Calculated properties

Within MACE-MPA-0 (machine-learned potential), CsTe2O6 (Fd-3m) (remark: without LO-TO splitting) is found to have a highest zone-center phonon frequency of 498 cm-1.

LiZnN (F-43m) (+1.6% biaxial strain in the (110) plane) was studied in PBE+D3 (remark: without LO-TO splitting), where its highest zone-center phonon frequency equals 532 cm-1.

Within rigid-ion Morse (force field), ordered Mg0.5Zn0.5O (P3m1) ((11-20) plane strained biaxially by +3%, remaining dimensions unchanged) (remark: without LO-TO splitting) is found to have a highest zone-center phonon frequency of 593 cm-1.

BaNb2Bi2O11 (R-3m) was studied in PET-OMat-S+D3(BJ) (machine-learned potential) (remark: without LO-TO splitting), where its highest zone-center phonon frequency equals 900 cm-1.

In2GaAlO6 (P-6m2) was studied in GGA-PBEsol (remark: without LO-TO splitting), where its highest zone-center phonon frequency equals 717 cm-1.

Within GGA-PBEsol, SrMg2CO (P3m1) (-1.6% equibiaxial strain in (10-10)) (remark: without LO-TO splitting) is found to have a highest zone-center phonon frequency of 515 cm-1.

NaGdO2 (I41/amd) (+1% biaxial strain in the (001) plane) was studied in GGA-PBE (remark: without LO-TO splitting), where its highest zone-center phonon frequency equals 396 cm-1.

Within PET-MAD-S 1.6 (machine-learned potential), CuAsN2 (I-42d) (remark: without LO-TO splitting) is found to have a highest zone-center phonon frequency of 746 cm-1.

Sn3Se2Te (P-3m1) was studied in PET-OMat-S (machine-learned potential) (remark: without LO-TO splitting), where its highest zone-center phonon frequency equals 152 cm-1.

Rb2TiF6 (P-3m1) was studied in GGA-PBE (remark: without LO-TO splitting), where its highest zone-center phonon frequency equals 565 cm-1.

ordered Si0.5Ge0.5 (P3m1) was studied in PET-OMat-S (machine-learned potential) (remark: without LO-TO splitting), where its highest zone-center phonon frequency equals 468 cm-1. In the lab, Si0.5Ge0.5 (diamond-type random alloy, Fd-3m) shows a highest zone-centre phonon of 490 cm⁻¹ (film, 300 K, Raman scattering).

Within PET-OMat-S (machine-learned potential), HfZrV2O8 (Pm) (remark: without LO-TO splitting) is found to have a highest zone-center phonon frequency of 937 cm-1.